crystal & symmetry & case & theory & remark & result & observed \\
\hline
Hf$_{5}$ZrS$_{3}$ & R3, No. 146 & - & MACE-MPA-0 (machine-learned potential) & - & volume 19.3 Å³/atom & - \\
FePd$_{2}$Al$_{3}$ & P4/mmm, No. 123 & - & r²SCAN & - & formation energy per atom -0.66 eV/atom & - \\
CaAg2Se4 & I41/a & at 2 GPa & PBEsol & - & DOS within ~0.4 eV of E$_{F}$ 0.319 states/eV per atom & - \\
Cu3Au-type Ni$_{3}$Sn & - & +2.4% [001] uniaxial strain & LDA & doubtful: the average over energy may be far from the value at the Fermi level itself, and can even change the other way & DOS within ~0.2 eV of E$_{F}$ 0.698 states/eV per atom & - \\
Zr$_{2}$N$_{2}$O & Cmc2$_{1}$, No. 36 & with the lattice vectors of Ti$_{2}$N$_{2}$O & HSE06 & - & theoretical band-gap energy 1.77 eV & - \\
SnGe$_{3}$ & R3m, No. 160 & pressurized to 1 GPa & PBEsol & - & volume 25.3 Å³/atom & - \\
VCo$_{4}$Ga$_{3}$ & I4/mmm, No. 139 & - & mBEEF & doubtful: it includes the strain energy of another functional's geometry & formation energy per atom -0.41 eV/atom & - \\
Cu$_{2}$CdSnTe$_{4}$ & Ama2, No. 40 & - & SevenNet-l3i5 (machine-learned potential) & without LO-TO splitting & highest phonon wavenumber at q = 0 (without LO–TO splitting) 169 cm^-1 & Cu2CdSnTe4 (I-42m): highest zone-centre phonon = 196 cm⁻¹ (powder, Raman) \\
CaCu4In2Sn & R-3m & on the lattice of CaPd4In2Sn & PBEsol & - & mean NN distance 2.753 Å; first-shell ⟨d⟩ at the Cu site 2.962 Å & - \\
MnAu$_{2}$Sn & Fm-3m, No. 225 & - & PET-OMat-S (machine-learned potential) & - & minimum optical phonon frequency ω$_{min}$ at the Γ point (imaginary modes negative) 74.00 cm^-1 & - \\
Mn$_{2}$FeGa & P4/mmm, No. 123 & - & MS2 & - & formation energy per atom -0.17 eV/atom & - \\
Nb$_{6}$CoPt & Pm-3, No. 200 & - & PBEsol & - & formation energy per atom -0.24 eV/atom & - \\
Rh$_{4}$Pt$_{6}$NiRu & P-1, No. 2 & - & HSE06 & - & net magnetization 0.84 Bohr magnetons per atom & - \\
Te2O3F2 & P-1 & +3.6% uniaxial strain along [100], other dimensions held & HSE06+D3(BJ) & - & theoretical band-gap energy 4.70 eV & - \\
BaMnWO$_{6}$ & P312, No. 149 & - & WC & doubtful: it includes the strain energy of another functional's geometry & formation energy per atom -2.32 eV/atom & - \\
KAlTe$_{2}$ & P4$_{2}$/m, No. 84 & - & AM05 & - & theoretical band-gap energy 2.04 eV & - \\